Simulation summary

crystal; space group; system; theory; result; lab value
Cu₅SnSi; P4/mmm; -; HISS; V/N 14.1 Å^3/atom; -
alpha-ditantalum carbide; P3̄m1; -; PBEsol; V/N 13.6 Å^3/atom; volume 13.77 Å³/atom (293 K, diffraction)
zinc-blende InSb; F-43m; +3.6% uniaxial strain along [110], other dimensions held; LDA; min. optical phonon freq. at Γ (imag. as negative) 166.8 cm-1; -
TaWNiCu; Pmmm; -; r²SCAN; "ρ 14.59 g/cc; average nearest-neighbor distance ⟨dNN⟩ 2.679 Å; lattice parameter a 3.781 Å; cell length b 3.797 Å; lattice constant c 3.860 Å; mean distance between the tungsten site and the 12 closest atoms 2.696 Å"; -